First-principles data

| Compound | Symmetry | System | Method | Remark | Result | experimental value |
|---|---|---|---|---|---|---|
| AgBS2 | I-42d | - | MGGAC | - | hole effective mass (harmonic mean over directions) 0.901 m_e | - |
| ordered TaAs1.5P0.5 | P1 | - | DFT (PBEsol) | - | atomic volume 17.1 Å^3/atom | - |
| LaO2 | I4/mmm | - | hybrid DFT (HSE06) | - | atomic volume 13.5 Å^3/atom | - |
| TlCdPCl6 | P312 | - | DFT (PBEsol) | - | atomic volume 28.3 Å^3/atom | - |
| niobium nitride | Pm-3m | - | hybrid DFT (HSE06) | - | lowest zone-centre optic mode frequency (negative when imaginary) 166.8 1/cm | - |
| SrBeSbH | P3m1 | - | DFT (LDA) | - | computed bandgap energy 1.41 eV | - |
| PdSe2 | P21/c | at 2 GPa | DFT (PBEsol) | - | atomic volume 19.7 Å^3/atom | PdSe2 (Pbca) at ambient pressure: volume = 21.20 Å³/atom (diffraction) |
| LaBiAl2O6 | R3 | - | SG4 | - | computed bandgap energy 3.14 eV | - |
| TlTeS | P1 | - | DFT (PBEsol) | - | polycrystalline transverse sound velocity 1.306 km/s; elastic-constant Debye temperature T_D 140.8 K | - |
| ordered Mg0.5Hg0.5Se | I-42d | -1% [001] uniaxial strain | hybrid DFT (HSE06) | - | computed minimum direct band gap 1.622 eV; E_strain 0.241 meV/atom; uniaxial normal stress (compression negative) -0.272 GPa | - |
| In2AlN3 | P3m1 | biaxial ε_∥ = -3%, (0001) plane | DFT (r2SCAN) | - | lowest zone-centre optic mode frequency (negative when imaginary) 66.42 1/cm; average κ_L at room temperature 70.15 W m⁻¹ K⁻¹; κ_lat ⊥ c at room temperature 81.12 W m⁻¹ K⁻¹; lattice thermal conductivity in the c direction at room temperature 48.23 W m⁻¹ K⁻¹; average lattice thermal conductivity of the isotopically pure crystal at room temperature 70.67 W m⁻¹ K⁻¹ | - |
| manganese gallate | P-3m1 | - | rVV10 | not the ground state | DOS near E_F (about ±0.2 eV) 0.282 states/eV per atom; spin polarization near the Fermi level 80.18 %; largest atomic spin magnetic moment 4.099 Bohr magnetons | MnGa2O4 (cubic, Fd-3m): ordered moment = 3.6 μB (for Mn, 4.2 K) |
| Mg2PbSiSb4 | I-4 | biaxial ε_∥ = -1.6%, (001) plane | optB88-vdW | - | E_strain 2.498 meV/atom; average in-plane stress (tensile positive) -0.743 GPa | - |
| thallium oxychloride | Pmmn | - | evGW@r²SCAN | - | computed bandgap energy 1.92 eV | - |
| LaAg2InO4 | P-3m1 | - | rMS-RPBEl | - | atomic volume 17.7 Å^3/atom | - |
| Ba3MoO6 | C2/m | biaxial ε_∥ = +1%, (010) plane | DFT (r2SCAN) | - | longest Ba–neighbour distance in the first coordination sphere 2.787 Å; strain perpendicular to the (010) plane -0.959 % | - |
| NaAg2ScCl6 | R-3 | -1% [1-100] uniaxial strain | hybrid DFT (HSE06) | doubtful: the cell may not be fully relaxed | computed minimum direct band gap 4.779 eV; E_strain 0.216 meV/atom | - |
| ZnAl2GeO6 | P-3m1 | - | r²SCAN+D3(BJ) | doubtful; without LO-TO splitting | highest phonon wavenumber at q = 0 (without LO–TO splitting) 964 1/cm | - |
| ordered Ga0.125Al0.875P | P3m1 | - | PET-OMAD-S (machine-learned potential) | - | atomic volume 20.4 Å^3/atom | - |
| Sr2SeTe | R-3m | - | DFT (PBEsol) | - | formation energy -1.90 eV atom⁻¹ | - |
| Sr2CAs2ClBr | Cm | - | rSCAN | - | electron band mass 2.42 m_e | - |
| Zr2GaC | R-3m | - | PET-MAD-S 1.6 (machine-learned potential) | - | arithmetic mean of the Voigt and Reuss shear moduli 82.22 GPa; Hill-averaged Young's modulus 202.9 GPa; C11 268.9 GPa; C12 56.21 GPa; C13 58.67 GPa; C33 257.9 GPa | - |
| LuPd2Ag | P4/mmm | in the ScPd2Ag lattice | TM | - | computed bandgap energy 0.00 eV | - |
| CdAgBi | P6_3mc | in the SrAgBi lattice | hybrid DFT (HSE06) | - | DOS near E_F (about ±0.2 eV) 0.160 states/eV per atom | - |
| Ga4N3As | P3m1 | +1.5% uniaxial strain along [1-100] | DFT (r2SCAN) | - | lowest zone-centre optic mode frequency (negative when imaginary) 58.28 1/cm | - |
| Hf3Se2 | I4/mmm | - | r²SCAN+D3(BJ) | - | formation energy -1.09 eV atom⁻¹ | - |
| AuGeAs2 | C2/m | - | DFT (LDA) | doubtful: it includes the strain energy of another functional's geometry | formation energy 0.01 eV atom⁻¹ | - |
| NaLiCdO2 | P3m1 | - | r²SCAN+D4 | - | static ε_r 9.7 | - |
| wurtzite InP | P63mc | -1.6% uniaxial strain along [11-20] | MACE-MPA-0 (machine-learned potential) | - | lowest zone-centre optic mode frequency (negative when imaginary) 58.92 1/cm | - |
| PdAl2 | Fm-3m | biaxial ε_∥ = +2.4%, (001) plane | optPBE-vdW | - | lowest zone-centre optic mode frequency (negative when imaginary) 215.9 1/cm | - |
| ordered W0.5Mo1.5Ta | Cmm2 | - | SevenNet-l3i5 (machine-learned potential) | - | lowest zone-centre optic mode frequency (negative when imaginary) 39.13 1/cm | - |
| Ta2Nb2CN3 | Amm2 | - | hybrid DFT (HSE06) | - | computed bandgap energy 0.00 eV | - |